Simulation summary

formula, symmetry, case, theory, remark, formation energy per atom [eV per atom], experiment
trigonal Ga2ScB3As6, P3m1, -, rev-vdW-DF2, -, 0.06, -
hexagonal tantalum carbide, P6_3mc, started as P63mc (form 1), PBEsol, -, -0.04, TaC (Fm-3m): formation enthalpy = -142 kJ/mol (298 K)
trigonal Nb2WMoS8, P3m1, -, LDA, doubtful: it includes the strain energy of another functional's geometry, -1.13, -
trigonal TiMoS3Se, P3m1, -, SevenNet-0 (machine-learned potential), doubtful: it includes the strain energy of another functional's geometry, -0.98, -
hexagonal Pd2RuIrGe2, P-6m2, -, PBE, doubtful: it includes the strain energy of another functional's geometry, -0.17, -
cubic zinc sulfate, F-43m, -, PBE, -, -1.33, "ZnSO4 (Pnma): formation enthalpy = -983 kJ/mol (powder, standard thermochemical table)"
monoclinic Pd2RuPtGe4, Pm, -, MACE-MPA-0 (machine-learned potential), -, -0.43, -
HfSi3O8, C222, -, MACE-MPA-0 (machine-learned potential), -, -2.87, -